Simulation summary

1. rhombohedral Ba2NBr (#166): r²SCAN+rVV10 volume 28.8 Å³ per atom
2. LiPd2Al (Fm-3m): r²SCAN net magnetic moment 0.00 μB per atom
3. trigonal SbTeI (#156): r²SCAN, of the electrons alone refractive index 3.589, birefringence 0.970
4. monoclinic Cs2K4Fe2O5 (#12): PBE computed band gap 1.47 eV
5. tetragonal ZrRuSiAs (#129): r²SCAN density 7.23 g/cm³, cohesive energy 5.46 eV/atom, states at Fermi level 0.498 per eV per atom
6. orthorhombic Rb2ZrTe3 (#63): PBE density 4.10 g/cm³, energy above competing phases 9 meV/atom, cohesive energy 3.52 eV/atom
7. trigonal Zr2N (#164): r²SCAN largest atomic moment 0.08 μB, magnetisation 0.13 T, size of the spin polarisation at Fermi level 41 %, lead of parallel spins over the best other order 4 meV per magnetic atom
8. monoclinic CsFeCu3As2 (#11): r²SCAN+rVV10 density 6.52 g/cm³, energy above competing phases 40 meV/atom, cohesive energy 3.67 eV/atom, states at Fermi level 0.29 per eV per atom
9. Sc3NbH8 (Pm-3m): HSE06 computed band gap 0.00 eV
10. hexagonal SrZn2 (#189): r²SCAN volume 24.0 Å³ per atom [experimental value: SrZn2 (Imma): volume 24.28 Å³/atom (diffraction)]
11. rhombohedral AgMnO3 (#148): r²SCAN net magnetic moment 0.40 μB per atom
12. orthorhombic Na2AuBi (#67): r²SCAN volume 27.8 Å³ per atom
13. monoclinic Pb3(CO3)2F2 (#5): HSE06 computed band gap 5.16 eV
14. Sr2NiReO6 (I4/m): r²SCAN volume 12.1 Å³ per atom [experimental value: volume 12.17 Å³/atom (diffraction)]
15. tetragonal GeTe2 (#137): r²SCAN+rVV10 net magnetic moment 0.00 μB per atom
16. MgCo2O4 (Fd-3m): r²SCAN density 5.19 g/cm³, energy above competing phases -32 meV/atom, cohesive energy 5.06 eV/atom
17. orthorhombic RbSrBi (#62): r²SCAN+rVV10 shear modulus 10 GPa, Young's modulus 27 GPa
18. CuZn2GaTe4 (I-42m): r²SCAN net magnetic moment 0.00 μB per atom
19. cubic FeIr (#221): r²SCAN lead of parallel spins with both orders on one structure -145.2 meV per magnetic atom, change of the lead of parallel spins for each 1% more volume 8.12 meV per magnetic atom, excess volume of parallel spins over the opposed order 1.81 %, size of the moments with parallel spins over that in the opposed order 1.32
20. cubic Ba2BiTaO6 (#225): HSE06 computed least direct gap 3.72 eV [experimental value: Ba2BiTaO6 (R-3): band gap 3.2 eV (film, 40 nm, optical absorption)]
21. tetragonal RbCdSb (#129): r²SCAN+rVV10 volume 33.5 Å³ per atom
22. tetragonal Pd(BF4)F (#85): r²SCAN density 4.03 g/cm³, energy above competing phases -8 meV/atom, cohesive energy 4.42 eV/atom
23. monoclinic K2C3O4F6 (#8), compare: mixture: BEEF-vdW formation energy in BEEF-vdW -1.889 eV per atom, spread of the formation energy over BEEF-vdW's ensemble 0.116 eV per atom, spread of the energy above the mixture of its competing phases 13 meV per atom, share of the ensemble in which it lies below the mixture of its competing phases 0.0 %
24. orthorhombic YBeScO4 (#62): r²SCAN density 4.17 g/cm³, energy above competing phases 55 meV/atom, cohesive energy 6.89 eV/atom